{"compound": "Pt₃Ag", "space_group": "R-3m", "method": "PET-OMat-S (machine-learned potential)", "cell volume per atom [Å3/atom]": 16, "observed": "Pt3Ag (Pm-3m): volume = 14.83 Å³/atom (diffraction)"}
{"compound": "MgLa₂", "space_group": "Cmcm", "method": "r²SCAN+D4", "calculated VBM–CBM gap [eV]": 0.0}
{"compound": "Ba₃In₂O₄S₂", "space_group": "I4/mmm", "system": "(101) surface plane, thickness t = 4.2 Å", "method": "DFT (r2SCAN)", "γ_surf [J m⁻²]": 0.8}
{"compound": "ScCoH₃", "space_group": "Cmcm", "system": "Hᵢ⁰ center, 40-atom host supercell", "method": "HSEsol", "mean density of states in a window of roughly ±0.4 eV centred on E_F [states/eV per atom]": 0.097, "spin polarization near the Fermi level [%]": 96.65, "net μ_spin per cell [Bohr magnetons]": 9, "highest spin moment of any atom [Bohr magnetons]": 1.204}
{"compound": "Mg₁₅Sb", "space_group": "P-6m2", "method": "mBEEF", "mean density of states in a window of roughly ±0.4 eV centred on E_F [states/eV per atom]": 0.371}
{"compound": "Nb₅VW₄", "space_group": "P4/mmm", "method": "MACE-MPA-0 (machine-learned potential)", "formation energy per atom [eV/atom]": 0.0}
{"compound": "Zr₂AuZn", "space_group": "P4/mmm", "method": "PET-MAD-S 1.6 (machine-learned potential)", "lowest zone-center optical phonon frequency (negative if imaginary) [cm⁻¹]": 87.63}
{"compound": "Mg₂Zn₅S₆Se", "space_group": "R3m", "system": "Cu_Zn center (site 5 of 5), 1 out of 15", "method": "r²SCAN+D3(BJ)", "remark": "doubtful: the moment doesn't fit the electron count, so bands are partly filled on this k-mesh", "net μ_spin per cell [Bohr magnetons]": 0.745, "highest spin moment of any atom [Bohr magnetons]": 0.277}
{"compound": "Cu₄In₄SeS₇", "space_group": "Imm2", "method": "r²SCAN+D3(BJ)", "remark": "doubtful: it includes the strain energy of another functional's geometry", "formation energy per atom [eV/atom]": -0.7}
{"compound": "W₂N₃", "space_group": "Cm", "system": "Wᵢ⁰ center, 30-atom host supercell", "method": "MS0", "remark": "doubtful: the average over energy may be far from the value at the Fermi level itself, and can even change the other way", "mean density of states in a window of roughly ±0.4 eV centred on E_F [states/eV per atom]": 0.208}
{"compound": "MgYZn", "space_group": "P-62m", "method": "DFT (r2SCAN)", "cell length a [Å]": 7.516, "cell length c [Å]": 4.155, "mass density [g/cm3]": 4.376, "mean nearest-neighbor separation [Å]": 2.902, "shortest nearest-neighbor distance [Å]": 2.773}
{"compound": "Ti6NbBi", "space_group": "Amm2", "system": "Pb substituting for Bi, 1 in 4", "method": "TM", "remark": "doubtful: it includes the strain energy of another functional's geometry", "ΔE_sub [eV]": 0.3}